Simulation summary

Crystal & Space group & System & measured & Method & Remark & Result \\
\hline
Mo$_{2}$ScCsO$_{8}$ & #164 & ε_[1$\bar{1}$00] = -1%, uniaxial & - & r²SCAN & - & mean electron mass 1.16 m_e \\
ceria (CeO$_{2}$) & - & - & volume = 13.18 Å³/atom (298 K, diffraction) & GGA-PBEsol & - & volume 13.2 Å³/atom \\
NbTiN$_{2}$ & #141 & - & - & r²SCAN & - & energy of formation -1.54 eV/atom \\
rhombohedral LaFeO3 & R-3c & spins ferromagnetic & LaFeO3 (orthorhombic perovskite, Pnma): ordered moment = 4.6 μB (for Fe) & optB86b-vdW & - & density of states within about 0.2 eV of the Fermi level 0.582 states/eV per atom; spin polarisation near the Fermi level -65.30 %; largest spin moment on one atom 2.520 μB \\
Al$_{4}$TeSe$_{2}$S & #143 & (0001) in-plane biaxial strain of -1% & - & PBE+D3(BJ) & - & mean electron mass 0.49 m_e \\
TaTiBa$_{2}$O$_{6}$ & #123 & - & - & PET-OMat-S (machine-learned potential) & - & bulk modulus 158 GPa \\
Ga$_{2}$CS & #160 & ε_[0001] = +2%, uniaxial & - & r²SCAN+D3(BJ) & - & volume 16.3 Å³/atom \\
ordered Sc$_{0.8}$In$_{0.2}$N & #12 & - & - & PET-OMat-S+D3(BJ) (machine-learned potential) & - & volume 11.5 Å³/atom \\
CoRh & #166 & ε_[0001] = -0.8%, uniaxial & - & GGA-PBEsol & - & mean transverse strain 0.149 % \\
berthierite (FeSb$_{2}$S$_{4}$) & #62 & - & - & PBE0 & doubtful & calculated band gap 2.08 eV \\
moschelite (HgI) & - & - & volume = 34.92 Å³/atom (150 K, diffraction) & r²SCAN+D3(BJ) & - & volume 35.9 Å³/atom \\
HfNiGe2 & Pmc21 & - & - & GGA-PBE & - & longest distance from Ni to its first shell of neighbours 2.554 Å \\
RhHfGe & #189 & - & - & GGA-PBE & - & energy of formation -0.86 eV/atom \\
ordered Hf$_{0.25}$Zr$_{0.75}$O$_{2}$ & #115 & (001) in-plane biaxial strain of -3% & - & GGA-PBE & - & lattice constant a 3.506 Å; lattice constant c 10.70 Å; density 7.326 g/cm³; mean distance to the nearest neighbour 2.045 Å; shortest distance from Hf to its first shell of neighbours 2.037 Å; longest distance from Hf to its first shell of neighbours 2.037 Å \\
cassiterite (SnO$_{2}$) & - & - & volume = 11.91 Å³/atom (diffraction) & r²SCAN & - & volume 12.1 Å³/atom \\
NiCoSi$_{4}$ & #123 & (001) in-plane biaxial strain of +1% & - & MACE-MPA-0 (machine-learned potential) & - & volume 13.2 Å³/atom \\
AlOF & #59 & - & - & GLLB-SC & - & calculated band gap 9.49 eV \\
Ga$_{2}$Cd$_{3}$Pt$_{3}$ & #25 & - & - & GGA-PBEsol & - & energy of formation -0.20 eV/atom \\
Ni$_{3}$Pt$_{2}$CoSi$_{6}$ & #99 & (001) in-plane biaxial strain of +0.5% & - & SevenNet-l3i5 (machine-learned potential) & - & energy relative to the unstrained cell 0.313 meV/atom; mean in-plane stress, positive in tension 0.802 GPa \\
NbAsO$_{5}$ & #129 & - & - & GGA-PBEsol & - & static permittivity 15.4 \\
Hf4ZrCN4 & R3m & - & - & GGA-PBE & doubtful: it includes the strain energy of another functional's geometry & energy of formation -1.59 eV/atom \\
Zn$_{3}$CdMg$_{2}$O$_{6}$ & #8 & - & - & GGA-PBE & - & calculated smallest direct gap 0.955 eV \\
YNi2Al3 & P6/mmm & -4.5% biaxial strain in the (11-20) plane & - & GGA-PBEsol & - & volume 14.7 Å³/atom \\
ordered Sb$_{2}$S$_{1.5}$Te$_{1.5}$ & #12 & - & - & r²SCAN+D4 & - & volume 29.5 Å³/atom \\
Na5AgTe3 & P-62m & - & - & GGA-PBEsol & doubtful & hole mass (harmonic mean over directions) 0.792 m_e \\
LaOCl & #129 & - & - & GGA-PBEsol & doubtful & hole mass (harmonic mean over directions) 1.000 m_e \\
Al$_{2}$CuIr & #123 & - & - & GGA-PBEsol & - & energy of formation -0.58 eV/atom \\
Ni$_{2}$CoHf$_{3}$P$_{3}$ & #38 & - & - & GGA-PBE & - & energy of formation -1.02 eV/atom \\
1T-NbTe2 & P-3m1 & +3.38% shear strain between [1-100] and [0001] & unstrained NbTe2 (monoclinic distorted 1T, C2/m): highest zone-centre phonon = 254.1 cm⁻¹ (Raman spectroscopy) & optB88-vdW & without LO-TO splitting & top optical phonon 245 cm-1 \\
V3Co & Pm-3n & +1.6% biaxial strain in the (001) plane & - & GGA-PBEsol & - & volume 12.5 Å³/atom \\
NbWS2Se2 & P3m1 & -2.4% biaxial strain in the (0001) plane & - & PBE+D3(BJ) & - & volume 18.4 Å³/atom \\
SnCuNi$_{2}$ & #216 & - & - & GGA-PBEsol & - & density of states within about 0.2 eV of the Fermi level 0.561 states/eV per atom; mean Fermi velocity 6.073 10⁵ m/s \\